1. Fe2CoAl8 [C2/m]: r²SCAN formation energy from the elements -0.18 eV atom⁻¹
2. Sc3ZrC2NHF [R3m]: r²SCAN formation energy from the elements -1.62 eV atom⁻¹
3. Hf2ZrTi2Os5Ir5Al5 [I-4m2]: r²SCAN formation energy from the elements -0.91 eV atom⁻¹
4. CsKIn2F6 [Cm]: r²SCAN+rVV10 formation energy from the elements -2.77 eV atom⁻¹
5. CsAlGeO4 [P21]: r²SCAN formation energy from the elements -2.47 eV atom⁻¹
6. PdSb18Te9 [P2/m]: r²SCAN+rVV10 formation energy from the elements -0.06 eV atom⁻¹
7. ZnPdO3 [R-3]: r²SCAN formation energy from the elements -0.94 eV atom⁻¹
8. KLiAgSbS4 [I-4]: r²SCAN+rVV10 formation energy from the elements -0.75 eV atom⁻¹
9. ScZr23N32 [Pm]: r²SCAN formation energy from the elements -1.78 eV atom⁻¹
10. Bi3Cu3O11 [Pn-3]: r²SCAN formation energy from the elements -0.71 eV atom⁻¹
11. ordered Rb0.5K0.5F [P63/mmc]: r²SCAN+rVV10 formation energy from the elements -2.93 eV atom⁻¹
12. GaSiTe [P63mc]: r²SCAN+D4 formation energy from the elements -0.26 eV atom⁻¹
13. BiOS [I4/mmm]: r²SCAN+rVV10 formation energy from the elements -0.92 eV atom⁻¹
14. Ag4HgGe2S7 [Cc]: HSE06 formation energy from the elements -0.32 eV atom⁻¹
15. Na3SbO4 [P2/c]: r²SCAN+rVV10 formation energy from the elements -1.88 eV atom⁻¹ [measured: Na3SbO4 (phase not stated): formation enthalpy = -352 kcal/mol (298 K)]
16. ScB13C [Ima2]: r²SCAN formation energy from the elements -0.28 eV atom⁻¹
17. Si2SeS3 [Cccm]: r²SCAN+rVV10 formation energy from the elements -0.68 eV atom⁻¹
18. CaSO4 [Cmcm]: r²SCAN formation energy from the elements -2.35 eV atom⁻¹ [measured: formation enthalpy = -1434 kJ/mol (high-temperature oxide melt solution calorimetry)]
19. kesterite CuZn2InS4: r²SCAN formation energy from the elements -0.81 eV atom⁻¹
20. TaAgAl [P2/m]: r²SCAN formation energy from the elements -0.15 eV atom⁻¹
21. Ru2O5 [C2/c]: r²SCAN formation energy from the elements -1.03 eV atom⁻¹
22. Ta6Os [I4/mmm]: r²SCAN formation energy from the elements -0.18 eV atom⁻¹
23. Hg7Be8SnTe16 [P-4]: r²SCAN+rVV10 formation energy from the elements -0.27 eV atom⁻¹
24. AgHg3InTeS4 [P1]: r²SCAN+rVV10 formation energy from the elements -0.30 eV atom⁻¹